| crystal | symmetry | case | functional | remark | result | experiment |
|---|---|---|---|---|---|---|
| CaF2-type NiSi2 | - | (111) face, 6.2 Å film | DFT-PBEsol | - | mean distance to the nearest neighbour 2.305 Å; distance between the film's outermost nuclei 4.390 Å; shortest distance between two atoms 2.303 Å | - |
| ScInN2 | - | (11-20) film, about 7 Å thick, with Y for the outermost Sc | RPBE | - | electron affinity 2.80 eV | - |
| monoclinic ordered Sn0.1Ge0.7Si0.2 | Cm | neutral vacancy on the Sn sublattice (V_Sn), 40-atom cell | SCAN | - | density of states within about 0.4 eV of the Fermi level 0.160 states/eV per atom | - |
| claudetite (As2O3) | - | nanosheet, 2 layers | HSE06@PBE | - | electron affinity 1.74 eV | - |
| monoclinic InAl3As3Sb | Cm | - | DFT-HSE06 | - | computed band gap 1.50 eV | - |
| HfZrO4 | P21 | (100) surface, 5.0 Å film | DFT-PBEsol | - | mean distance to the nearest neighbour 1.998 Å; distance between the film's outermost nuclei 4.188 Å; shortest distance between two atoms 1.923 Å | - |
| HfZrN2Cl2 | - | nanosheet | HSEsol | doubtful | electron affinity 4.26 eV | - |
| rhombohedral CdCl2 | R-3m | nanosheet, 1 layer | rev-vdW-DF2 | - | mean electron mass 0.46 electron masses | - |
| monoclinic TiVGe2Si2 | C2 | (100) face, 6.2 Å film | DFT-PBEsol | - | surface energy 1.85 J/m² | - |
| tetragonal Sc2GaN3 | I4/mmm | (110) face, 4.4 Å film | DFT-PBEsol | - | ionization potential 3.84 eV | - |
| Al2PCl | Pmn21 | sheet, 1 layer | PBE+D3(BJ) | - | ionization potential 6.06 eV | - |
| monoclinic FeCoNi | C2/m | (100) face, 17.8 Å film | DFT (LDA) | doubtful | net moment 1.15 μB per atom | - |
| α-V2O5 | Pmmn | (010) face, 17.5 Å film | DFT-PBEsol | - | surface energy 0.70 J/m² | - |
| InSbSeTe2 | R3m | sheet, 3 layers | PBE+D3(BJ) | - | computed band gap 0.24 eV | - |
| β-InSe | - | nanosheet, 2 layers | PET-MAD-S 1.6+D3(BJ) (machine-learned potential) | - | cleavage energy 0.31 J/m² | - |
| hexagonal-diamond Ge | - | - | SevenNet-l3i5 (machine-learned potential) | - | volume 23.9 Å³ per atom | Ge (Fd-3m): volume = 22.64 Å³/atom (298 K, diffraction) |
| MnP-type ZrTe | - | (100) face, 7.4 Å film | optB88-vdW | - | density of states within about 0.2 eV of the Fermi level 0.649 states/eV per atom | - |
| monoclinic HfSiN2O | Cm | - | PBE0@PBE | - | computed band gap 5.24 eV | - |
| La2AlGaO6 | R-3 | - | PBE+D3 | doubtful | hole mass (harmonic mean over directions) 1.640 m_e | - |
| tetragonal SnS2 | I-42d | (110) face, 8.7 Å film | PBE+D3 | doubtful: it includes the strain energy of another functional's geometry | surface energy 0.69 J/m² | - |
| tetragonal Ir3Rh | I4/mmm | (100) face, 5.7 Å film | DFT-PBEsol | - | surface energy 3.21 J/m² | - |
| tetragonal PdAu | P4/nmm | - | DFT-PBE | - | mean Fermi velocity 3.881 10⁵ m/s | - |
| MnPSe3 | - | sheet | PW91 | not the ground state | density of states within about 0.4 eV of the Fermi level 0.211 states/eV per atom; spin polarisation near the Fermi level 22.23 %; largest spin moment on one atom 4.171 μB | - |
| orthorhombic HfPtGe2 | Pmn21 | (100) face, 7.7 Å film | DFT-PBE | - | mean distance to the nearest neighbour 2.616 Å; distance between the film's outermost nuclei 6.190 Å; shortest distance between two atoms 2.457 Å | - |
| hexagonal CsLuS2 | P63/mmc | - | HSE06@PBE | - | computed band gap 3.08 eV | - |
| Bi2O2Se | I4/mmm | neutral O vacancy, 25-atom cell | PBE0 | doubtful | computed widest gap near the Fermi level 1.711 eV | - |
| rhombohedral Be2Pb2AsP3 | R3m | - | DFT-PBEsol | - | energy of formation 0.10 eV per atom | - |
| monoclinic MoSSe | Cm | nanosheet, 1 layer | MACE-MPA-0+D3(BJ) (machine-learned potential) | - | cleavage energy 0.54 J/m² | - |
| rhombohedral In2Ga5P5As2 | R3m | Se substituting for As (Se_As) (site 2 of 2), 25% Se | DFT-PBE | - | lattice constant a 4.053 Å; lattice constant c 69.73 Å; mean distance from the doped site to its 4 nearest neighbours 2.576 Å; change in volume per atom 1.583 % | - |
| trigonal BaSr2O3 | P-3m1 | (10-10) face, 12.8 Å film | DFT-PBEsol | - | mean distance to the nearest neighbour 2.436 Å; distance between the film's outermost nuclei 11.06 Å; shortest distance between two atoms 2.287 Å | - |
| SnSiS2Te2 | - | nanosheet | DFT-HSE06 | - | computed band gap 0.00 eV | - |
| Bi2SSeTe | - | nanosheet | DFT-PBEsol | doubtful | ionization potential 5.73 eV | - |